Computed values

Compound  Symmetry  System  Method  Atomic volume [Å³ per atom]  lab value
Na2PtC6N6  P-31m, no. 162  -  r²SCAN  17  -
Ga5P2As2Sb  C2  -  GFN1-xTB (tight binding)  24  -
silver gallium telluride (AgGaTe2)  I-42d, no. 122  -  HSE  31  volume = 29.51 Å³/atom (diffraction)
cobalt monogermanide (CoGe)  P63/mmc, no. 194  started as wurtzite  r2SCAN+rVV10  16  -
Ag5InF8 (silver indium fluoride)  C2/m, no. 12  -  HSE  17  -
SrMnWO6 (strontium manganese tungsten oxide)  P312, no. 149  -  r²SCAN  13  -
wolframite-type MnMoO4  P2/c  -1.5% biaxial strain in the (001) plane  r²SCAN  11  unstrained MnMoO4 (C2/m): volume = 14.23 Å³/atom (diffraction)
V-Ru compound V5Ru3  P4/mmm, no. 123  -  r2SCAN+SOC  13  -
C7H6ClN3O4S2  P1  +0.5% biaxial strain in the (001) plane  HSE06+D3  11  unstrained C7H6ClN3O4S2 (P1): volume = 11.34 Å³/atom (130 K, diffraction)
Gd2BiO2 (gadolinium bismuth oxide)  I4/mmm, no. 139  -2% biaxial strain in the (001) plane  HSE12s  20  -
A15 Cr3Ge  -  -3% biaxial strain in the (111) plane  PET-OMAD-S (machine-learned potential)  11  -
Pb2Cd4SSe5  P3m1, no. 156  -  r²SCAN  31  -